Simulation summary

According to PET-OMat-S+D3(BJ) (machine-learned potential), ZnSe (zinc(II) selenide) in P4/nmm has a bulk modulus B_0 of 29 GPa. Measurements on ZnSe (zincblende, F-43m) find a bulk modulus of 62.4 GPa.

At the MACE-MPA-0 (machine-learned potential) level, Co11Pd3 in P3m1 shows a bulk modulus B_0 of 192 GPa.

At the SevenNet-0 (machine-learned potential) level, K2PtC2 in P-3m1 shows a bulk modulus B_0 of 31 GPa.

At the PET-OMat-S (machine-learned potential) level, MgSn2SSe2 in P-3m1 shows a bulk modulus B_0 of 56 GPa.

According to PBE, fcc copper has a bulk modulus B_0 of 141 GPa. In the lab, it shows a bulk modulus of 140 GPa (cold-drawn).

According to PET-MAD-S 1.6 (machine-learned potential), CsCl-type ruthenium aluminide (using the RuGa cell parameters) has a bulk modulus B_0 of 185 GPa. In experiments on unstrained RuAl (Pm-3m), the bulk modulus is 208 GPa (polycrystal, experimental column of Table 8).

According to PET-OMat-S (machine-learned potential), TaNbCN in P4/mmm has a bulk modulus B_0 of 305 GPa.

According to r2SCAN, L12 ScPd3 in Pm-3m has a bulk modulus B_0 of 161 GPa.

At the PET-OMat-S (machine-learned potential) level, W3RuN4 in P3m1 shows a bulk modulus B_0 of 265 GPa.

According to PBE+D3(BJ), In3GaSe2S2 in P3m1 has a bulk modulus B_0 of 30 GPa.

At the SevenNet-0+D3(BJ) (machine-learned potential) level, BiSb3Se3Te3 in R3m shows a bulk modulus B_0 of 43 GPa.

According to PET-OMat-S (machine-learned potential), Cd2Hg6S5Se3 in P3m1 has a bulk modulus B_0 of 46 GPa.